Calculated properties

Task: estimate the PBEsol+DMFT result for ordered CuCdS0.5Se1.5 (Cmmm).
Answer: largest screened d-shell local moment in the paramagnetic phase 0.024 Bohr magnetons, highest instantaneous on-site magnetic moment of the d electrons 0.410 Bohr magnetons and mass enhancement m*/m 1.008

Task: estimate the DFT (PBEsol) result for Ti2MoGe6 (C222) (ε_biax = +1% in the (001) plane).
Answer: V/N 15.5 A^3/atom

Q: What does DFT-LDA give for Cs2CdS2 (Ibam) (remark: doubtful: it includes the strain energy of another functional's geometry)?
A: The ΔHf is -1.23 eV atom⁻¹.

Task: estimate the HSE06 hybrid DFT result for LiRhSi2 (P21/m).
Answer: calculated energy gap 0.00 eV

Task: estimate the rMS-RPBEl result for MnRuRhGa (R3m) (at 12 gigapascals).
Answer: electronic density of states near the Fermi level (within about 0.4 eV) 0.527 states/eV per atom and maximum local spin moment 3.225 Bohr magnetons

Q: What does PET-OMAD-S (machine-learned potential) give for Ti4P5 (I4/m)?
A: The modulus of rigidity (Hill average) is 56.49 GPa, the modulus of elasticity (Hill average) is 138.8 GPa, the elastic stiffness coefficient c11 is 181.4 GPa, the elastic stiffness coefficient c12 is 32.58 GPa, the elastic stiffness coefficient c13 is 16.64 GPa and the elastic stiffness coefficient c33 is 281.0 GPa.

Q: What does rev-vdW-DF2 give for PdGeO3 (C2/m)?
A: The orientationally averaged effective hole mass (harmonic average) is 3.217 m₀ and the median energy of optical excitations is 5.148 eV.

As measured, MgCuSb (F-43m) has a volume of 19.55 Å³/atom (diffraction).
Task: estimate the PET-MAD-S 1.6 (machine-learned potential) result for MgCuSb (P63/mmc).
Answer: V/N 20.5 A^3/atom

Task: estimate the MACE-MPA-0 (machine-learned potential) result for Mn3Pt (P-4m2) (ε_biax = +4.5% in the (100) plane) (remark: doubtful).
Answer: energy difference ΔE with respect to the unstrained lattice 21.30 meV atom⁻¹ and direction-averaged in-plane stress σip (positive for tension) 4.491 GPa

Q: What does PET-OMat-S (machine-learned potential) give for IrCoNi2Al4 (Pmm2)?
A: The V/N is 12.5 A^3/atom.

Q: What does mBEEF give for SnPtO4 (Cmmm)?
A: The V/N is 11.5 A^3/atom.

Task: estimate the r2SCAN meta-GGA result for Sc4LiAg3 (P4/mmm).
Answer: mass per unit volume 5.253 g/cm³, average nearest-neighbor distance ⟨dNN⟩ 2.951 Å, cell length a 3.428 Å, c 13.73 Å and average distance from the Li site to its 8 nearest neighbors 3.008 Å

Task: estimate the DFT-LDA result for Y5Ga4 (C2/m).
Answer: electronic density of states near the Fermi level (within about 0.2 eV) 0.774 states/eV per atom

Q: What does r2SCAN meta-GGA give for Pb3SnTeSSe2 (C2/m)?
A: The cell length a is 28.78 Å, the cell parameter along the b axis is 4.373 Å, the c is 7.534 Å, the mass per unit volume is 7.445 g/cm³, the average nearest-neighbor distance ⟨dNN⟩ is 3.048 Å and the β (conventional cell) is 95.31 °.

Task: estimate the r2SCAN meta-GGA result for Na2ThAs2 (P-3m1).
Answer: electron effective mass 0.63 m₀

Task: estimate the HISS result for UFe4Si4 (I4/m) (remark: not the ground state).
Answer: calculated energy gap 0.00 eV